Relaxed structures from a DFT study of interstitial Mn in HfZrO4 (Cmmm)

They can include metastable forms and reference structures, such as a clean host or a free molecule. Learned potentials proposed many of the starting structures, and made any amorphous part.

A periodic cell (Hf12MnO48Zr12, charge -2, net moment 1 μB), relaxed in DD-RSH-CAM with forces of up to 0.15 eV/Å left:
73
Lattice="6.855 -6.8707 0 -6.855 -6.8707 0 0 0 -9.7154" pbc="T T T"
Hf 0.005 -13.728 -9.697
O 1.335 -10.349 -9.678
O -2.117 -6.854 -9.701
O 2.09 -6.823 -9.681
O -1.314 -3.448 -9.701
Hf 3.418 -3.447 -9.697
O -1.374 -10.312 -9.6
O 4.797 -6.859 -9.6
O 0.033 -12.393 -8.091
Zr 0.024 -10.25 -8.085
O -3.441 -9 -8.072
O 3.421 -9.019 -8.116
O 0.003 -8.153 -8.117
Zr -3.441 -6.922 -8.098
Zr 3.398 -6.924 -8.086
O -0.016 -5.477 -8.11
O -3.414 -4.825 -8.107
O 3.39 -4.781 -8.091
Zr 0.009 -3.38 -8.098
O 0.008 -1.302 -8.071
Hf -0.046 -13.667 -6.464
O -1.318 -10.343 -6.465
O 1.352 -10.292 -6.463
O -4.783 -6.871 -6.487
O -2.131 -6.867 -6.502
O 2.071 -6.881 -6.463
Hf -0.017 -6.798 -6.506
O 4.741 -6.83 -6.467
Hf -3.416 -3.502 -6.503
Hf 3.47 -3.505 -6.465
O -1.301 -3.436 -6.501
O 1.35 -3.432 -6.487
O 3.539 -9.004 -5.03
O -0.117 -8.168 -5.034
O -3.444 -8.997 -4.878
Zr -3.472 -6.893 -4.888
O -0.053 -5.487 -4.906
O -3.377 -4.818 -4.909
Zr 0.04 -3.41 -4.887
O 0.012 -1.306 -4.878
O 0.016 -12.393 -4.838
Zr 0.035 -10.213 -4.815
Zr 3.39 -6.957 -4.819
O 3.404 -4.782 -4.838
O 1.428 -10.433 -3.282
O -1.369 -10.298 -3.299
O -2.156 -6.918 -3.266
Hf -0.104 -6.864 -3.302
O 4.788 -6.882 -3.297
O 1.997 -6.754 -3.28
Hf -3.328 -3.445 -3.3
O -1.274 -3.386 -3.266
Hf -6.845 -6.863 -3.243
O -4.768 -6.899 -3.238
O 1.336 -3.406 -3.238
Hf 3.412 -3.44 -3.243
Mn 1.712 -8.593 -2.316
O -0.02 -12.458 -1.61
Zr -0.141 -10.348 -1.597
O -3.401 -8.98 -1.606
Zr -3.423 -6.88 -1.62
Zr 3.563 -6.827 -1.596
O -0.054 -5.496 -1.634
O -3.378 -4.809 -1.631
O 3.444 -4.717 -1.61
Zr -0.009 -3.424 -1.62
O -0.031 -1.324 -1.606
O 3.537 -9.023 -1.492
O -0.111 -8.151 -1.492
O -4.76 -6.895 -0.014
Hf 0.003 -6.775 -0.009
Hf -3.436 -3.528 -0.008
O 1.328 -3.408 -0.014

A periodic cell (Hf12MnO48Zr12, charge -3), relaxed in DD-RSH-CAM with forces of up to 0.15 eV/Å left:
73
Lattice="6.855 -6.8707 0 -6.855 -6.8707 0 0 0 -9.7154" pbc="T T T"
O 1.341 -10.355 -9.666
Hf -3.385 -10.311 -9.698
Hf 6.809 -6.862 -9.699
O 2.084 -6.818 -9.665
O -1.319 -10.287 -9.648
O 4.742 -6.885 -9.647
O 0.01 -5.476 -8.167
O -3.44 -4.826 -8.168
O 0.004 -12.382 -8.078
O -3.429 -9.003 -8.067
O 3.456 -9.025 -8.11
O -0.033 -8.148 -8.109
Zr -3.489 -6.94 -8.11
O 3.419 -4.792 -8.078
Zr 0.058 -3.363 -8.11
O -0.005 -1.299 -8.066
Zr 0.013 -10.245 -8.026
Zr 3.409 -6.928 -8.024
O -1.297 -10.306 -6.466
O -4.802 -6.89 -6.481
O 4.72 -6.868 -6.465
Hf -0.076 -6.753 -6.542
O -2.191 -6.721 -6.546
O -1.241 -3.583 -6.546
Hf -3.357 -3.549 -6.544
O 1.37 -3.412 -6.48
Hf -0.088 -13.631 -6.42
O 1.408 -10.206 -6.444
O 2.017 -6.967 -6.442
Hf 3.512 -3.543 -6.42
O 3.909 -9.099 -5.104
O -0.484 -8.075 -5.105
O -3.428 -9 -4.86
Zr -3.476 -6.909 -4.877
O 0.033 -5.5 -4.884
O -3.464 -4.804 -4.886
Zr 0.044 -3.395 -4.876
O -0.005 -1.304 -4.86
O 0.024 -12.385 -4.821
O 3.397 -4.79 -4.821
Zr 0.198 -9.967 -4.715
Zr 3.226 -7.208 -4.716
Hf -0.077 -6.938 -3.359
Hf -3.356 -3.371 -3.36
Hf -0.048 -13.679 -3.243
O -1.305 -10.277 -3.229
O -4.789 -6.884 -3.239
O -2.162 -6.919 -3.241
O 4.725 -6.902 -3.228
Hf 3.471 -3.495 -3.243
O -1.271 -3.385 -3.241
O 1.357 -3.42 -3.239
O 1.438 -10.576 -3.051
O 1.986 -6.606 -3.051
Mn 1.71 -8.591 -2.859
O -0.083 -12.429 -1.582
Zr 0.009 -10.289 -1.6
O -3.414 -8.987 -1.602
Zr -3.448 -6.86 -1.635
Zr 3.415 -6.882 -1.595
O -0.105 -5.514 -1.626
O -3.325 -4.789 -1.626
O 3.504 -4.746 -1.582
Zr 0.015 -3.444 -1.634
O -0.018 -1.316 -1.602
O 3.293 -8.974 -1.517
O 0.135 -8.197 -1.512
O -4.797 -6.876 -0.023
O -2.123 -6.916 -0.004
Hf -0.007 -6.796 -0.037
Hf -3.427 -3.505 -0.039
O -1.309 -3.386 -0.005
O 1.365 -3.427 -0.023

A periodic cell (Hf12MnO48Zr12, charge -3, net moment 2 μB), relaxed in DD-RSH-CAM:
73
Lattice="6.855 -6.8707 0 -6.855 -6.8707 0 0 0 -9.7154" pbc="T T T"
Hf -3.431 -10.282 -9.7
O -2.116 -6.915 -9.708
O 2.085 -6.839 -9.687
O -1.31 -3.407 -9.703
Hf -0.028 -0.054 -9.676
O -1.353 -10.306 -9.615
O 4.781 -6.896 -9.58
O 0.009 -5.497 -8.17
O -3.427 -4.821 -8.151
O 0.035 -12.394 -8.096
O -3.446 -8.989 -8.066
O 3.441 -9.022 -8.123
O -0.028 -8.163 -8.125
Zr -3.483 -6.917 -8.11
O 3.384 -4.777 -8.092
Zr 0.052 -3.397 -8.109
Zr 0.026 -10.263 -8.017
Zr 3.399 -6.917 -8.048
O 0.017 -1.315 -8.045
Hf -0.064 -6.79 -6.556
O -1.256 -3.551 -6.557
O -1.298 -10.319 -6.482
O 1.414 -10.224 -6.494
O 2.018 -6.965 -6.453
O -4.799 -6.88 -6.485
O -2.174 -6.782 -6.536
O 4.726 -6.839 -6.474
Hf -3.376 -3.509 -6.539
O 1.362 -3.42 -6.479
Hf -0.085 -13.618 -6.431
Hf 3.516 -3.533 -6.437
O 3.894 -9.073 -5.078
O -0.377 -8.091 -5.06
O -3.436 -8.999 -4.862
Zr -3.48 -6.917 -4.886
O -0.019 -5.48 -4.931
O -3.459 -4.813 -4.898
Zr 0.022 -3.376 -4.899
O 0.004 -1.293 -4.868
O 0.061 -12.371 -4.822
O 3.399 -4.783 -4.843
Zr 0.224 -10.02 -4.683
Zr 3.267 -7.142 -4.731
Hf -0.07 -6.82 -3.376
Hf -3.378 -3.427 -3.363
Hf -0.015 -13.694 -3.258
O -2.148 -6.877 -3.267
O 4.781 -6.851 -3.293
Hf 3.422 -3.499 -3.251
O -1.294 -3.436 -3.267
O -1.349 -10.305 -3.225
O -4.774 -6.892 -3.232
O 1.322 -3.41 -3.244
O 1.976 -6.468 -3.132
O 1.41 -10.632 -2.924
Mn 1.762 -8.499 -2.526
O -0.142 -12.473 -1.56
Zr -0.152 -10.426 -1.579
O -3.419 -8.971 -1.612
O 0.001 -8.218 -1.555
Zr -3.41 -6.866 -1.632
Zr 3.541 -6.817 -1.612
O -0.126 -5.526 -1.631
O -3.311 -4.805 -1.625
O 3.521 -4.697 -1.573
Zr -0.039 -3.443 -1.636
O -0.034 -1.333 -1.614
O 3.489 -9.022 -1.548
O 1.321 -10.315 -0.002
O -4.785 -6.878 -0.034
Hf 0.012 -6.827 -0.04
Hf -3.446 -3.508 -0.04
O 1.341 -3.423 -0.044

A periodic cell (Hf12MnO48Zr12, charge +5), relaxed in DD-RSH-CAM with forces of up to 0.24 eV/Å left:
73
Lattice="6.855 -6.8707 0 -6.855 -6.8707 0 0 0 -9.7154" pbc="T T T"
O -1.364 -10.308 -9.653
Hf -6.795 -6.924 -9.67
Hf -0.097 -6.712 -9.651
Hf -3.353 -3.583 -9.655
Hf 3.352 -3.373 -9.673
O 4.779 -6.858 -9.646
O 0.083 -12.338 -8.155
O 3.329 -4.827 -8.153
Zr -0.003 -10.219 -8.076
O 3.402 -9.024 -8.12
O 0.006 -8.142 -8.117
Zr 3.385 -6.95 -8.097
Zr -3.429 -6.931 -8.069
O 0.065 -5.504 -8.084
O -3.511 -4.794 -8.089
Zr -0.014 -3.365 -8.071
O -3.432 -9.014 -8.049
O -0.009 -1.284 -8.049
Hf 0.042 -13.617 -6.491
O -1.311 -10.308 -6.499
Hf 3.41 -10.311 -6.476
O 1.302 -10.243 -6.473
O -4.761 -6.868 -6.479
Hf -0.001 -6.856 -6.472
O 2.109 -6.923 -6.473
O 4.723 -6.857 -6.517
O -2.094 -6.85 -6.474
Hf 3.368 -3.548 -6.486
O -1.351 -3.449 -6.476
O 1.313 -3.431 -6.476
Zr -0.061 -10.226 -4.92
O -3.425 -9.017 -4.912
Zr -3.45 -6.934 -4.891
Zr 3.5 -6.938 -4.946
O -3.507 -4.791 -4.856
Zr -0.003 -3.363 -4.888
O -0.028 -1.28 -4.915
O 0.05 -12.343 -4.81
O 3.421 -9.017 -4.834
O -0.011 -8.149 -4.83
O 0.052 -5.508 -4.849
O 3.357 -4.83 -4.811
O -1.355 -10.293 -3.292
O 4.757 -6.883 -3.288
Hf -0.138 -6.724 -3.303
Hf -3.327 -3.577 -3.301
Hf 3.357 -3.373 -3.286
Hf 0.051 -0.057 -3.285
O -4.757 -6.915 -3.241
O -2.118 -6.859 -3.241
O -1.336 -3.439 -3.24
O 1.307 -3.385 -3.24
O 1.383 -9.901 -2.918
O 2.011 -7.278 -2.888
Mn 1.704 -8.569 -1.683
O -0.078 -12.465 -1.624
Zr -0.327 -10.526 -1.607
O -3.398 -8.977 -1.622
O 3.4 -8.952 -1.586
O 0.001 -8.232 -1.573
Zr -3.466 -6.899 -1.615
Zr 3.75 -6.638 -1.594
O 0.002 -5.534 -1.629
O -3.452 -4.771 -1.627
O 3.488 -4.706 -1.624
Zr 0.014 -3.401 -1.617
O -0.051 -1.321 -1.62
O 1.369 -9.947 -0.325
O 2.055 -7.196 -0.307
O -4.747 -6.912 0.001
O -2.104 -6.847 0.001
O -1.345 -3.451 0.001
O 1.302 -3.389 -0.002

A periodic cell (Hf12MnO48Zr12, charge +5, net moment 2 μB), relaxed in DD-RSH-CAM with forces of up to 0.17 eV/Å left:
73
Lattice="6.855 -6.8707 0 -6.855 -6.8707 0 0 0 -9.7154" pbc="T T T"
Hf -6.808 -6.906 -9.671
O -2.109 -6.875 -9.703
Hf -0.099 -6.744 -9.679
Hf -3.34 -3.505 -9.677
O -1.334 -3.434 -9.704
Hf 3.356 -3.443 -9.678
O -1.364 -10.325 -9.635
O 4.768 -6.86 -9.628
O 0.089 -12.339 -8.139
Zr 0.015 -10.219 -8.077
O -3.436 -9.022 -8.078
O 3.411 -9.043 -8.087
O 0.008 -8.149 -8.112
Zr -3.447 -6.952 -8.087
Zr 3.389 -6.967 -8.074
O 0.053 -5.507 -8.099
O -3.511 -4.81 -8.139
O 3.325 -4.831 -8.125
Zr -0.004 -3.374 -8.075
O -0.019 -1.285 -8.051
Hf 0.026 -13.629 -6.482
O -1.3 -10.297 -6.496
O -4.765 -6.861 -6.484
O 2.095 -6.927 -6.453
O -2.112 -6.829 -6.484
Hf -0.016 -6.847 -6.477
O 4.7 -6.836 -6.468
Hf -3.44 -3.59 -6.548
Hf 3.386 -3.484 -6.506
O -1.371 -3.444 -6.457
O 1.321 -3.416 -6.482
O 1.344 -10.23 -6.449
Zr -0.041 -10.223 -4.901
O -3.43 -8.995 -4.905
Zr -3.45 -6.926 -4.884
Zr 3.435 -6.743 -4.914
O 0.073 -5.506 -4.854
Zr 0.009 -3.376 -4.883
O -0.009 -1.286 -4.907
O 0.058 -12.342 -4.816
O 3.433 -8.994 -4.838
O -0.028 -8.15 -4.844
O -3.521 -4.786 -4.849
O 3.34 -4.761 -4.822
O -1.373 -10.304 -3.307
Hf -3.498 -10.211 -3.263
Hf -6.802 -6.914 -3.285
O 4.771 -6.861 -3.341
Hf -0.108 -6.749 -3.28
O -1.362 -3.43 -3.268
O -4.751 -6.907 -3.225
O -2.124 -6.832 -3.247
Hf -3.348 -3.673 -3.195
O 1.306 -3.377 -3.23
O 1.397 -9.952 -2.953
O 2.053 -7.219 -2.936
O -0.101 -12.448 -1.625
Zr -0.338 -10.488 -1.613
O -3.387 -8.999 -1.603
O 3.494 -8.993 -1.637
Mn 1.712 -8.581 -1.649
O -0.066 -8.2 -1.631
Zr -3.448 -6.937 -1.605
Zr 3.767 -6.697 -1.625
O -0.026 -5.51 -1.623
O -3.425 -4.812 -1.573
O 3.497 -4.733 -1.642
Zr -0.001 -3.393 -1.617
O -0.069 -1.31 -1.621
O 1.36 -9.963 -0.312
O 2.069 -7.214 -0.3
O -4.757 -6.928 -0.008
O 1.303 -3.393 -0.008

A periodic cell (Hf12MnO48Zr12, charge +5, net moment 4 μB), relaxed in DD-RSH-CAM with forces of up to 0.24 eV/Å left:
73
Lattice="6.855 -6.8707 0 -6.855 -6.8707 0 0 0 -9.7154" pbc="T T T"
Hf -6.798 -6.898 -9.677
O -2.113 -6.846 -9.701
Hf -0.107 -6.733 -9.675
Hf -3.389 -3.563 -9.688
O 1.288 -3.387 -9.706
Hf 3.347 -3.394 -9.664
O -1.376 -10.312 -9.62
O 4.782 -6.86 -9.636
Zr -0.134 -3.365 -8.156
O 0.083 -12.341 -8.144
Zr 0.058 -10.211 -8.105
O 3.425 -9.033 -8.116
O -0.001 -8.139 -8.117
Zr 3.407 -6.96 -8.072
Zr -3.453 -6.927 -8.069
O 0.076 -5.478 -8.082
O -3.512 -4.791 -8.105
O 3.346 -4.825 -8.125
O -3.436 -9.026 -8.032
O 0.005 -1.302 -8.041
Hf 0.017 -13.608 -6.48
Hf -3.259 -10.428 -6.48
O -1.236 -10.299 -6.48
O 1.333 -10.235 -6.479
O -4.773 -6.87 -6.478
Hf -0.015 -6.854 -6.478
O 2.091 -6.933 -6.48
O 4.712 -6.862 -6.482
O -2.104 -6.846 -6.479
Hf -3.448 -3.462 -6.478
O -1.342 -3.459 -6.479
O 1.368 -3.425 -6.478
Zr 0.051 -10.211 -4.858
O -3.435 -9.026 -4.927
Zr 3.42 -6.957 -4.899
Zr -3.451 -6.927 -4.888
O 0.075 -5.479 -4.873
O -3.511 -4.79 -4.851
O 0.003 -1.302 -4.918
O 0.081 -12.34 -4.814
O 3.426 -9.031 -4.841
O 0 -8.139 -4.84
O 3.347 -4.825 -4.834
Zr -0.135 -3.366 -4.8
O -1.377 -10.31 -3.338
Hf -6.797 -6.899 -3.282
O 4.783 -6.859 -3.324
O -2.112 -6.848 -3.256
Hf -0.104 -6.734 -3.28
Hf -3.391 -3.56 -3.269
O 1.287 -3.387 -3.252
Hf 3.346 -3.393 -3.294
O -4.75 -6.926 -3.235
O -1.359 -3.445 -3.22
O 1.339 -9.954 -2.938
O 2.046 -7.213 -2.928
O -0.095 -12.437 -1.622
Zr -0.39 -10.474 -1.622
O -3.396 -9 -1.621
O 3.465 -8.979 -1.619
Mn 1.692 -8.57 -1.619
O -0.087 -8.181 -1.618
Zr -3.442 -6.913 -1.621
Zr 3.765 -6.692 -1.623
O -0.011 -5.502 -1.62
O -3.46 -4.791 -1.621
O 3.495 -4.728 -1.622
Zr 0.04 -3.388 -1.621
O -0.055 -1.307 -1.621
O 1.338 -9.957 -0.296
O 2.049 -7.21 -0.301
O -4.75 -6.925 -0.008
O -1.358 -3.447 -0.021

A periodic cell (Hf12MnO48Zr12, charge -1), relaxed in DD-RSH-CAM with forces of up to 0.15 eV/Å left:
73
Lattice="6.855 -6.8707 0 -6.855 -6.8707 0 0 0 -9.7154" pbc="T T T"
O -1.313 -10.311 -9.694
O 2.047 -6.907 -9.691
O 1.356 -3.443 -9.685
Hf -0.067 -6.807 -9.616
O -2.164 -6.722 -9.609
O 0.007 -12.405 -8.101
Zr 0.007 -10.281 -8.145
O -3.42 -8.982 -8.112
O 3.458 -8.986 -8.12
O 0.004 -8.18 -8.055
Zr -3.471 -6.883 -8.076
Zr 3.429 -6.878 -8.134
O 3.456 -4.776 -8.096
O -3.451 -4.737 -8.102
Zr 0.005 -3.396 -8.092
O 0.002 -1.32 -8.117
O -0.032 -5.503 -7.998
Hf -3.4 -10.306 -6.492
O -1.303 -10.276 -6.493
O 1.356 -10.332 -6.502
Hf 3.434 -10.291 -6.497
O -2.095 -6.952 -6.455
O -4.774 -6.885 -6.453
O 2.124 -6.857 -6.494
O 4.773 -6.901 -6.525
O -1.32 -3.377 -6.465
O 1.355 -3.432 -6.48
Hf -0.004 -0.036 -6.487
Hf 0.027 -6.856 -6.396
O -3.347 -4.826 -4.957
O -0.034 -12.431 -4.886
Zr 0.026 -10.352 -4.896
O -3.427 -9.01 -4.853
Zr 3.486 -6.881 -4.877
O 3.527 -4.756 -4.898
Zr 0.045 -3.471 -4.854
O 3.36 -9.019 -4.797
O 0.253 -8.233 -4.831
Zr -3.43 -6.94 -4.844
O -0.053 -5.543 -4.84
O 0.007 -1.335 -4.85
Mn 1.884 -8.602 -3.356
O 2.096 -6.594 -3.376
O 1.423 -10.542 -3.317
O -1.289 -10.252 -3.269
O -2.122 -6.886 -3.254
Hf -3.294 -3.707 -3.254
O 1.382 -3.441 -3.25
Hf -0.006 -13.704 -3.215
O -4.741 -6.855 -3.211
O 4.753 -6.885 -3.23
O -1.259 -3.493 -3.22
Hf 3.482 -3.508 -3.241
Hf -0.02 -6.939 -3.075
O 3.353 -9.05 -1.793
Zr 0.097 -10.037 -1.695
Zr 3.28 -6.939 -1.675
O 0.011 -12.397 -1.631
O -3.424 -9.021 -1.62
Zr -3.393 -6.957 -1.583
O 0.093 -5.526 -1.552
O -3.366 -4.828 -1.567
O 3.425 -4.785 -1.617
Zr 0.096 -3.42 -1.608
O 0.023 -1.324 -1.626
O -0.562 -8.091 -1.371
O 4.716 -6.909 -0.052
Hf -0.037 -13.666 -0.045
Hf -3.362 -10.349 -0.007
O 1.368 -10.221 -0.028
O -4.772 -6.903 -0.003
Hf -3.407 -3.451 -0.008
O -1.312 -3.416 -0.023

A periodic cell (Hf12MnO48Zr12, charge -1, net moment 2 μB), relaxed in DD-RSH-CAM:
73
Lattice="6.855 -6.8707 0 -6.855 -6.8707 0 0 0 -9.7154" pbc="T T T"
Hf -3.417 -10.298 -9.708
O -4.734 -6.89 -9.703
Hf 0.033 -6.899 -9.714
O 1.325 -3.427 -9.701
Hf 0.007 -0.022 -9.706
O -1.372 -10.296 -9.636
O 1.369 -10.311 -9.644
O 2.076 -6.885 -9.639
O 4.816 -6.906 -9.644
O 0.028 -12.432 -8.096
Zr 0.01 -10.321 -8.123
O -3.443 -8.969 -8.096
O 3.443 -8.983 -8.101
O 0.005 -8.21 -8.102
Zr -3.385 -6.863 -8.099
Zr 3.44 -6.866 -8.122
O -0.027 -5.561 -8.083
O -3.381 -4.753 -8.084
O 3.418 -4.757 -8.095
Zr -0.03 -3.46 -8.098
O 0.034 -1.348 -8.094
Hf -3.41 -10.303 -6.493
O -1.335 -10.292 -6.486
O 1.338 -10.279 -6.476
Hf 3.406 -10.263 -6.475
O -2.077 -6.965 -6.472
O -4.741 -6.874 -6.499
Hf 0.045 -6.928 -6.474
O 2.111 -6.912 -6.475
O 4.785 -6.895 -6.485
O -1.332 -3.356 -6.472
O 1.332 -3.44 -6.498
Hf 0.005 -0.015 -6.492
O -0.064 -5.49 -4.973
O -3.352 -4.824 -4.961
O 0.004 -12.426 -4.896
Zr -0.025 -10.323 -4.861
O -3.465 -8.995 -4.851
Zr -3.439 -6.928 -4.886
Zr 3.477 -6.865 -4.85
O 3.454 -4.757 -4.9
Zr 0.038 -3.389 -4.89
O 0.052 -1.323 -4.851
O 3.367 -9.023 -4.742
O 0.09 -8.17 -4.743
O 1.396 -10.533 -3.357
O 2.038 -6.612 -3.37
O -1.377 -10.318 -3.318
O -2.135 -6.79 -3.251
O 4.833 -6.85 -3.311
Hf -0.081 -6.602 -3.255
Hf -3.316 -3.702 -3.261
Hf 0.015 -13.697 -3.246
O -4.739 -6.85 -3.247
O -1.277 -3.523 -3.248
O 1.331 -3.473 -3.25
Hf 3.437 -3.495 -3.246
Mn 1.711 -8.575 -2.878
O 3.428 -9.039 -1.716
O -0.001 -8.159 -1.7
O 0.023 -12.448 -1.596
Zr -0.052 -10.348 -1.618
O -3.436 -8.99 -1.642
Zr -3.439 -6.925 -1.604
Zr 3.48 -6.845 -1.632
O -3.4 -4.821 -1.554
O 3.425 -4.738 -1.596
Zr 0.038 -3.392 -1.602
O 0.034 -1.329 -1.642
O -0.006 -5.493 -1.545
Hf 3.411 -10.293 -0.001
O -2.084 -6.916 -0.011
O -1.325 -3.394 -0.014

A periodic cell (Hf12MnO48Zr12, charge +2, net moment 3 μB), relaxed in DD-RSH-CAM with forces of up to 0.10 eV/Å left:
73
Lattice="6.855 -6.8707 0 -6.855 -6.8707 0 0 0 -9.7154" pbc="T T T"
O -1.36 -10.33 -9.657
Hf -6.834 -6.879 -9.693
O -2.126 -6.835 -9.701
Hf -0.081 -6.761 -9.683
O 4.766 -6.838 -9.659
Hf -3.368 -3.539 -9.682
O -1.321 -3.464 -9.701
Hf 3.386 -3.418 -9.693
O 0.048 -12.373 -8.116
Zr 0.033 -10.256 -8.094
O -3.434 -8.999 -8.078
O 3.431 -9.006 -8.117
O -0.024 -8.163 -8.117
Zr -3.466 -6.907 -8.08
Zr 3.378 -6.914 -8.095
O 0.022 -5.516 -8.085
O -3.467 -4.783 -8.083
O 3.357 -4.796 -8.118
Zr 0.018 -3.391 -8.08
O -0.013 -1.299 -8.078
Hf -0.031 -13.673 -6.479
O -1.3 -10.307 -6.476
O 1.336 -10.253 -6.478
Hf 3.437 -10.296 -6.478
O -4.785 -6.88 -6.479
O -2.121 -6.868 -6.479
Hf -0.029 -6.873 -6.48
O 2.072 -6.915 -6.48
O 4.707 -6.861 -6.481
Hf 3.438 -3.495 -6.479
O -1.326 -3.43 -6.479
O 1.337 -3.417 -6.479
Zr 0.03 -10.255 -4.863
O -3.434 -8.999 -4.88
Zr -3.466 -6.906 -4.878
Zr 3.375 -6.912 -4.864
O 0.02 -5.515 -4.875
O -3.469 -4.782 -4.872
Zr 0.019 -3.391 -4.878
O -0.013 -1.299 -4.88
O 0.05 -12.372 -4.84
O 3.432 -9.005 -4.841
O -0.024 -8.162 -4.841
O 3.359 -4.795 -4.841
O -1.359 -10.33 -3.298
Hf -6.833 -6.88 -3.265
O -2.126 -6.834 -3.257
Hf -0.079 -6.759 -3.276
O 4.768 -6.839 -3.3
Hf -3.367 -3.536 -3.274
O -1.321 -3.462 -3.257
Hf 3.386 -3.418 -3.265
O -4.766 -6.898 -3.231
O 1.319 -3.4 -3.231
O 1.345 -10.14 -3.098
O 2.066 -7.013 -3.111
O -0.067 -12.429 -1.621
Zr -0.234 -10.415 -1.619
O -3.395 -8.986 -1.621
O 3.55 -8.992 -1.621
Mn 1.704 -8.584 -1.621
O -0.142 -8.176 -1.621
Zr -3.437 -6.899 -1.621
Zr 3.641 -6.753 -1.623
O -0.019 -5.508 -1.621
O -3.429 -4.789 -1.621
O 3.475 -4.739 -1.621
Zr -0.011 -3.398 -1.621
O -0.052 -1.311 -1.621
O 1.342 -10.156 -0.132
O 2.063 -7.028 -0.144
O -4.767 -6.897 -0.011
O 1.319 -3.4 -0.011

A periodic cell (Hf12MnO48Zr12, charge +2, net moment 5 μB), relaxed in DD-RSH-CAM with forces of up to 0.12 eV/Å left:
73
Lattice="6.855 -6.8707 0 -6.855 -6.8707 0 0 0 -9.7154" pbc="T T T"
O -2.127 -6.815 -9.683
Hf -0.083 -6.771 -9.689
Hf -3.363 -3.527 -9.688
O -1.32 -3.482 -9.683
Hf 3.37 -3.389 -9.68
Hf 0.038 -0.038 -9.681
O -1.378 -10.333 -9.644
O 4.786 -6.836 -9.643
O 0.052 -12.389 -8.118
Zr 0.04 -10.272 -8.099
O -3.443 -8.982 -8.075
O 3.413 -8.996 -8.126
O -0.005 -8.173 -8.126
Zr -3.468 -6.886 -8.071
Zr 3.369 -6.897 -8.097
O 0.022 -5.53 -8.08
O -3.469 -4.768 -8.08
O 3.355 -4.779 -8.118
Zr 0.021 -3.411 -8.072
O -0.004 -1.316 -8.075
Hf -0.041 -13.679 -6.479
O -1.298 -10.31 -6.478
O 1.337 -10.26 -6.479
Hf 3.434 -10.278 -6.478
O -4.79 -6.866 -6.479
O -2.117 -6.864 -6.479
Hf -0.027 -6.89 -6.479
O 2.07 -6.908 -6.479
O 4.706 -6.858 -6.479
Hf 3.449 -3.489 -6.479
O -1.33 -3.433 -6.479
O 1.343 -3.432 -6.479
Zr 0.038 -10.272 -4.86
O -3.443 -8.982 -4.883
Zr -3.468 -6.886 -4.886
Zr 3.368 -6.897 -4.858
O 0.022 -5.53 -4.877
O -3.47 -4.768 -4.878
Zr 0.02 -3.411 -4.886
O -0.005 -1.316 -4.883
O 0.052 -12.39 -4.839
O 3.413 -8.996 -4.831
O -0.005 -8.173 -4.831
O 3.355 -4.779 -4.839
O -1.379 -10.332 -3.314
O -2.127 -6.816 -3.275
Hf -0.084 -6.771 -3.269
O 4.786 -6.835 -3.313
Hf -3.364 -3.527 -3.269
O -1.321 -3.482 -3.275
Hf 3.37 -3.389 -3.277
Hf 0.037 -0.037 -3.277
O -4.757 -6.889 -3.223
O 1.309 -3.409 -3.223
O 1.307 -10.194 -3.101
O 2.1 -6.974 -3.102
O -0.118 -12.459 -1.621
Zr -0.307 -10.471 -1.622
O -3.4 -8.97 -1.621
O 3.628 -8.996 -1.621
Mn 1.704 -8.584 -1.621
O -0.221 -8.173 -1.621
Zr -3.409 -6.888 -1.621
Zr 3.714 -6.697 -1.62
O -0.026 -5.516 -1.621
O -3.421 -4.781 -1.621
O 3.525 -4.709 -1.621
Zr -0.038 -3.409 -1.621
O -0.047 -1.327 -1.621
O 1.308 -10.194 -0.14
O 2.1 -6.974 -0.141
O -4.757 -6.889 -0.019
O 1.31 -3.409 -0.019

A periodic cell (Hf12MnO48Zr12, charge -2, net moment 1 μB), relaxed in DD-RSH-CAM with forces of up to 0.16 eV/Å left:
73
Lattice="6.855 -6.8707 0 -6.855 -6.8707 0 0 0 -9.7154" pbc="T T T"
O -1.384 -10.359 -9.657
Hf 0.006 -6.861 -9.7
O 2.084 -6.868 -9.677
O -1.325 -3.45 -9.708
Hf 3.397 -3.419 -9.699
Hf 0.018 -0.029 -9.686
O 4.818 -6.835 -9.596
O 0.059 -12.423 -8.101
Zr 0.018 -10.295 -8.062
O -3.448 -8.971 -8.091
O 3.435 -8.992 -8.113
O -0.006 -8.192 -8.097
Zr -3.423 -6.884 -8.095
Zr 3.395 -6.903 -8.113
O -0.017 -5.538 -8.096
O -3.389 -4.798 -8.118
O 3.351 -4.762 -8.103
Zr -0.006 -3.443 -8.095
O 0.011 -1.336 -8.075
O -1.374 -10.334 -6.564
O 1.387 -10.314 -6.57
Hf -0.021 -13.707 -6.481
O -4.764 -6.873 -6.495
O -2.11 -6.889 -6.482
Hf 0.004 -6.879 -6.467
O 2.089 -6.888 -6.471
O 4.769 -6.818 -6.493
Hf -3.432 -3.459 -6.492
Hf 3.446 -3.471 -6.478
O -1.311 -3.438 -6.499
O 1.329 -3.429 -6.488
O 3.524 -8.983 -4.979
Zr 0.002 -10.288 -4.854
O -3.466 -8.98 -4.871
O -0.045 -8.177 -4.891
Zr -3.455 -6.878 -4.878
Zr 3.437 -6.899 -4.86
O -0.038 -5.49 -4.94
O -3.436 -4.803 -4.911
O 3.429 -4.755 -4.861
Zr 0.013 -3.421 -4.885
O 0.026 -1.319 -4.878
O 0.031 -12.419 -4.848
O -2.153 -6.88 -3.257
O 4.814 -6.903 -3.312
Hf -0.075 -6.751 -3.266
O 2.088 -6.711 -3.337
Hf -3.387 -3.464 -3.282
O -1.3 -3.418 -3.255
Hf 0.017 -0.023 -3.253
O -1.418 -10.304 -3.178
O -4.766 -6.876 -3.234
O 1.308 -3.439 -3.24
Hf 3.401 -3.415 -3.246
O 1.351 -10.365 -3.057
Mn 1.76 -8.46 -2.388
O -0.055 -12.472 -1.604
Zr -0.158 -10.414 -1.604
O -3.464 -8.961 -1.612
O -0.083 -8.229 -1.551
Zr -3.419 -6.867 -1.621
Zr 3.6 -6.773 -1.602
O 0.003 -5.52 -1.58
O -3.395 -4.797 -1.602
O 3.412 -4.703 -1.604
Zr -0.028 -3.431 -1.617
O -0.009 -1.336 -1.615
O 3.556 -8.977 -1.519
O 1.317 -10.3 -0.033
O -4.754 -6.876 -0.003
O -2.099 -6.887 0
Hf -3.449 -3.474 -0.007
O 1.312 -3.41 -0.006
